We ran r2SCAN+rVV10 on Ca2BiTaO6 (P21/c) (remark: doubtful: the gap is so narrow that the bands may be crossed or inverted) and found that its computed lowest direct bandgap is 0.143 eV.

When WMoSe4 (P-6m2) (-1.5% biaxial strain in the (0001) plane) is calculated with PBE+D3(BJ), the computed lowest direct bandgap is 1.476 eV. When unstrained WMoSe4 (alloy, P63/mmc) is measured, the smallest direct gap is 1.56 eV (optical absorption at room temperature).

We ran DFT-LDA on ordered Hf₀.₅Zr₀.₅O₂ (Pc, No. 7) (uniaxial strain ∥ [010]: +2%, transverse dimensions constant) and found that its computed lowest direct bandgap is 4.106 eV.

When SnFCl (P4/nmm, No. 129) (keeping the PbFCl lattice) is calculated with hybrid DFT (HSE06), the computed lowest direct bandgap is 3.895 eV.

We ran hybrid DFT (HSE06) on CdZn3Se4 (Pm) and found that its computed lowest direct bandgap is 2.184 eV. As measured, CdZn3Se4 (alloy, F-43m) has a band gap of 2.46 eV (film, 15 K, photoluminescence).

When ordered CdSe₀.₂₅Te₀.₇₅ (P4̄m2, No. 115) (keeping the Hg₄SeTe₃ lattice) is calculated with HSE03, the computed lowest direct bandgap is 1.236 eV.

When lithium metasilicate (Cmc2₁, No. 36) (-1.2% isotropic strain within the (001) plane) is calculated with DFT-LDA, the computed lowest direct bandgap is 5.640 eV.

When AlGaIn₄P₆ (Cm, No. 8) ([001]–[010] shear strain: +1.12%) is calculated with DFT (PBEsol), the computed lowest direct bandgap is 0.937 eV.

We ran HSE06@PBE on LaLuO3 (P3m1) (remark: doubtful: the k-points may have missed a band edge, or a crossing of bands) and found that its computed lowest direct bandgap is 6.416 eV. In the lab, LaLuO3 (Pnma) shows an optical gap of 5.6 eV (at an unstated temperature, on a single crystal).

We ran TPSS on HInO2 (Pmn21) (+3% uniaxial strain along [001]) and found that its computed lowest direct bandgap is 2.018 eV. Measurements on HInO2 (Pmn21) find an optical gap of 3.7 eV (at an unstated temperature, by diffuse reflectance, on a powder).

When ordered GaP₀.₂As₀.₈ (R3m, No. 160) (+0.5% isotropic strain within the (0001) plane) is calculated with DFT (r2SCAN), the computed lowest direct bandgap is 1.084 eV. Measurements on unstrained GaP0.2As0.8 (alloy, F-43m) find a band gap of 1.62 eV (300 K).

When carbon (Fd3̄m, No. 227) (at p = 3 GPa) is calculated with WC, the computed lowest direct bandgap is 5.602 eV. Experimentally, C (diamond, Fd-3m) at ambient pressure has a smallest direct gap of 7.02 eV (single crystal, 295 K, reflectance).

When Al₂GaSb₃ (P3m1, No. 156) is calculated with GW (G0W0 from PBE), the computed lowest direct bandgap is 0.830 eV.

When ordered PbTe₀.₇₅Se₀.₂₅ (Pm3̄m, No. 221) (keeping the Ba₄Te₃Se lattice) is calculated with hybrid DFT (HSE06), the computed lowest direct bandgap is 0.748 eV.

We ran rVV10 on orthorhombic germanium selenide and found that its computed lowest direct bandgap is 0.915 eV. Experiment gives it a smallest direct gap of 1.15 eV (single crystal, room-temperature absorption).

We ran AM05 on LuAl3O6 (R3) (+0.8% uniaxial strain along [1-100]) and found that its computed lowest direct bandgap is 4.832 eV.